DFT results

We ran BEEF-vdW on Mn$_2$FeCo$_4$Ni$_5$ (No. 25) and found that its magnetic moment is 1.32 μ_B/atom. When Co$_2$MnGa (No. 123) (input structure: variant 1 in space group P4/mmm) is calculated with r2SCAN-L, the magnetic moment is 1.11 μ_B/atom. When Co2MnGa (L21 full Heusler (Cu2MnAl type), Fm-3m) is measured, the saturation moment per atom is 1.012 μB (magnetometry). When MgNbCo$_4$Ga$_2$ (No. 123) is calculated with LAK, the magnetic moment is 0.24 μ_B/atom. We ran r²SCAN on bcc Fe and found that its magnetic moment is 2.63 μ_B/atom. Experiment gives it a saturation moment per atom of 2.22 μB (magnetization). We ran SCAN on ZrCrSi$_4$C$_6$ (No. 25) (uniaxial strain ε = -2% along [001]) and found that its magnetic moment is 0.16 μ_B/atom. When PtNi4 (I4/m) (+1.6% biaxial strain in the (001) plane) is calculated with BLYP, the magnetic moment is 0.56 μ_B/atom. We ran PBE on V6Rh7Al16 (I4/mmm) and found that its magnetic moment is 0.09 μ_B/atom. When Fe$_5$Si (No. 189) is calculated with PBEsol+SOC, the magnetic moment is 0.73 μ_B/atom. When USb$_2$ (No. 129) (uniaxial strain ε = +1.5% along [110]) is calculated with r²SCAN, the magnetic moment is 0.00 μ_B/atom. When Co$_2$AuSn (No. 123) is calculated with LDA (VWN), the magnetic moment is 0.29 μ_B/atom. We ran BEEF-vdW on Mn$_6$ZnSn (No. 187) (remark: not the ground state) and found that its magnetic moment is 1.08 μ_B/atom. We ran r2SCAN+rVV10 on Hf$_2$CrNi (No. 123) (constrained to the Hf$_2$CrPt lattice) (remark: doubtful) and found that its magnetic moment is 0.35 μ_B/atom. When ZrMn$_2$Pd$_9$ (No. 123) is calculated with TASK, the magnetic moment is 0.76 μ_B/atom. We ran optPBE-vdW on Pt$_3$CoCu$_6$Al$_2$ (No. 8) and found that its magnetic moment is 0.13 μ_B/atom. We ran LDA on ZrCo5 (F-43m) (-3.6% uniaxial strain along [111]) and found that its magnetic moment is 0.97 μ_B/atom. When Pt2FeCo (Imm2) is calculated with HSEsol, the magnetic moment is 1.59 μ_B/atom.